Simulation summary

[HSE06+D3(BJ)] triclinic C₂₄H₁₆F₄I₂N₂ (P1̄), +2.4% uniaxial strain along [010], other dimensions held: computed lowest direct bandgap = 4.296 eV, hole effective mass (harmonic mean over directions) = 3.273 m0
[HSE06] Sr2Ta2O7 (Cmc21), -1.5% uniaxial strain along [010]: computed lowest direct bandgap = 4.493 eV [experiment: unstrained Sr2Ta2O7 (Cmcm): band gap = 4.6 eV (powder)]
[revM06] monoclinic Al₂GaS₃ (C2/m): computed lowest direct bandgap = 4.149 eV
[r2SCAN+D3(BJ)] triclinic AlPS₂Se₂ (P1): computed lowest direct bandgap = 2.394 eV
[HSE06] double perovskite tricalcium tungstate: computed lowest direct bandgap = 4.949 eV
[LDA] tetragonal tellurium(IV) oxide (P4₂/mbc): computed lowest direct bandgap = 3.452 eV [experiment: TeO2 (alpha-TeO2 (paratellurite), P41212): smallest direct gap = 3.79 eV (powder, diffuse reflectance spectroscopy)]
[HSE06] triclinic cadmium diarsenate (P1̄), on the lattice of Mg2As2O7: computed lowest direct bandgap = 3.865 eV, median optical transition energy = 11.59 eV
[HSE06] CsHSe (P21/m): computed lowest direct bandgap = 3.672 eV, hole effective mass (harmonic mean over directions) = 1.038 m0